| Formula | Space group | Case | Functional | Remark | Result | experiment |
|---|---|---|---|---|---|---|
| monoclinic Ti2BaO5 | C2, no. 5 | - | optPBE-vdW | - | mean atomic volume 13.1 Å³/atom | volume = 12.70 Å³/atom (293 K, diffraction) |
| Ba3BPO3 | P63/mmc | - | PBEsol | - | mean atomic volume 21.6 Å³/atom | volume = 22.13 Å³/atom (diffraction) |
| rhombohedral NiCo3La2 | R-3m, no. 166 | - | PBEsol | - | theoretical density 9.240 g/cm3; ⟨d_NN⟩ 2.663 angstrom; lattice parameter a 5.017 angstrom; unit-cell edge length c 12.70 angstrom; mean interatomic distance between cobalt and its 12 nearest neighbouring atoms 2.754 angstrom | - |
| tetragonal SnCaS2 | P4/mmm, no. 123 | - | PET-OMat-S (machine-learned potential) | - | formation energy per atom -1.28 eV per atom | - |
| monoclinic MgGeO3 | P21/m, no. 11 | - | rVV10 | - | mean atomic volume 12.4 Å³/atom | MgGeO3 (C2/c): volume = 10.88 Å³/atom (293 K, diffraction) |
| Hf2Mn3Ga | R-3m | +1% biaxial strain in the (0001) plane, other dimensions held | HSE06 | without LO-TO splitting | maximum zone-center phonon frequency (no LO-TO splitting) 324 cm⁻¹ | - |
| orthorhombic Al3Ag | Pmmm, no. 47 | - | EAM (force field) | - | frequency of the lowest Γ-point optical mode (negative values denote imaginary frequencies) 90.66 cm⁻¹ | - |
| tetragonal SnBe2GeP4 | I-4, no. 82 | (001)-plane biaxial strain: -1.5% | PET-OMat-S+D3(BJ) (machine-learned potential) | - | mean atomic volume 17.9 Å³/atom | - |
| AgCd2GaS4 | I-42m | - | LDA | - | C33 84.78 GPa; C44 27.93 GPa; Voigt-Reuss-Hill Poisson ratio ν_VRH 0.368; polycrystalline longitudinal sound velocity 4.458 km s⁻¹; polycrystalline transverse sound velocity 2.037 km s⁻¹; θ_D^el 242.5 K | - |
| tetragonal PtWZr6 | I4/mmm, no. 139 | P = 4.5 GPa | HSE06 | - | frequency of the lowest Γ-point optical mode (negative values denote imaginary frequencies) 110.6 cm⁻¹ | - |
| tetragonal W5Ta3 | I-4m2, no. 119 | - | PET-OMAD-S (machine-learned potential) | - | mean atomic volume 16.3 Å³/atom | - |
| monoclinic RbPBr6 | C2/m, no. 12 | (001)-plane biaxial strain: -1.5% | PBEsol | without LO-TO splitting | maximum zone-center phonon frequency (no LO-TO splitting) 358 cm⁻¹ | - |